Task: estimate the HSE result for the iron silicide FeSi5 (I4/mcm, no. 140) ((001) in-plane biaxial strain of -2%).
Answer: volume 12.4 Å3/atom

In experiments on C6H12N3OP (R3m) at ambient pressure, the volume is 7.89 Å³/atom (diffraction).
Task: estimate the rVV10 result for C6H12N3OP (R3m, no. 160) (at 8 gigapascals).
Answer: volume 6.4 Å3/atom

Task: estimate the HSE result for Mo2Co2Al (Immm).
Answer: computed band gap Eg 0.00 eV

Q: What does r2SCAN+D3(BJ) give for Sn4Ta4TeSe3 (I4mm, no. 107) ((001) in-plane biaxial strain of +2%)?
A: The out-of-plane strain normal to (001) is -0.805 %.

Task: estimate the EAM (force field) result for WCo5 intermetallic (Cmmm, no. 65) (ε_biax = +2.4% in the (001) plane, all other strains zero) (remark: doubtful: it relaxed to a cell whose proportions differ from the given one's by over 8%).
Answer: strain energy per atom 16.67 meV/atom and average in-plane normal stress (+ tensile, − compressive) 8.767 GPa

Task: estimate the r²SCAN result for Pb5SnSe6 (C2/m).
Answer: formation enthalpy -0.63 eV/atom

Q: What does HISS give for La2Rh4CuBi3 intermetallic (P-4m2, no. 115)?
A: The volume is 21.5 Å3/atom.

Task: estimate the GGA-PBEsol result for the strontium lead oxide Sr3PbO4 (Pm-3m, no. 221).
Answer: average electron effective mass 0.31 m0

Task: estimate the PET-OMAD-S+D3(BJ) (machine-learned potential) result for Ge2H4O2SSe (Pc, no. 7).
Answer: volume 13.3 Å3/atom

Task: estimate the r²SCAN result for the barium strontium cobalt oxide BaSrCo2O6 (P-6m2, no. 187).
Answer: ρ 5.854 g/cc, mean nearest-neighbour distance 2.049 Å, unit-cell parameter a 5.539 Å, unit-cell parameter c 4.685 Å and shortest interatomic distance involving Co 1.866 Å

When LiBr (Fm-3m) is measured, the band gap is 7.6 eV (rock salt, mostly low-temperature values).
Task: estimate the LDA result for rock-salt lithium bromide.
Answer: computed lowest direct bandgap 5.146 eV

Q: What does PBEsol+D3 give for C2H6N10O2 (P-1, no. 2)?
A: The average electron effective mass is 3.41 m0.

Q: What does r²SCAN give for LaIrGa2 (Cmcm)?
A: The ρ is 9.347 g/cc, the mean nearest-neighbour distance is 2.695 Å, the unit-cell parameter a is 4.330 Å, the lattice parameter b is 18.11 Å, the unit-cell parameter c is 4.265 Å and the mean distance d_avg of the 5 nearest atoms from the Ir site is 2.536 Å.

Q: What does HSE give for MnAu5 intermetallic (Amm2, no. 38) (remark: not the ground state)?
A: The magnetic moment is 0.78 Bohr magnetons per atom.

Q: What does rVV10 give for the indium selenide In3Se4 (R-3m, no. 166) (-3.6% uniaxial strain parallel to [1-100])?
A: The volume is 26.1 Å3/atom.

Q: What does HSEsol give for C8H6N2O2Te4 (P-1, no. 2) ((010) in-plane biaxial strain of +3%)?
A: The computed lowest direct bandgap is 0.453 eV.